Computed values

Ba3In2O6 (space group I4/mmm, No. 139)
functional: r2SCANh
calculated E_g: 2.02 eV
lab value: band gap 2.8 eV (tetragonal, powder)

InGa2TeSe2 (space group Cm)
functional: HSE06+D3(BJ)
calculated E_g: 1.26 eV

ordered Sn0.2Ge0.8 (101) surface (space group I41/a, No. 88), slab thickness 9.9 Å, H-passivated
functional: r2SCAN
calculated E_g: 1.19 eV

MgTl2SiTeSe3 (space group Cm, No. 8)
functional: PBEsol
calculated E_g: 0.47 eV

pyrite-type GeN2 (001) surface (space group Pa-3, No. 205), 4.7 Å thin film
functional: HISS
calculated E_g: 2.90 eV

AsTe (space group Fm-3m, No. 225)
functional: r2SCAN+rVV10
calculated E_g: 0.00 eV

Zn3S2Se (10-10) surface (space group P31m, No. 157), 17.3 Å thin film
functional: MS-B86bl
calculated E_g: 2.44 eV

TlCuTiTe3 (space group P21/m), (010) surface, 5.8 Å film
functional: r2SCAN
calculated E_g: 0.00 eV

ordered Mg0.5Cd0.5S (010) surface (space group Cm, No. 8), 8.1 Å thin film
functional: TASK
calculated E_g: 4.07 eV

Ag2CdSiSeTe3 (010) surface (space group Cm, No. 8), 4.4 Å thin film
functional: GW (G0W0 from r2SCAN)
calculated E_g: 3.76 eV

La2IrRhAu (space group Pm, No. 6)
functional: PBEsol
calculated E_g: 0.00 eV

ordered InP0.4Sb0.6 (space group Imm2, No. 44)
functional: HSE06
calculated E_g: 0.34 eV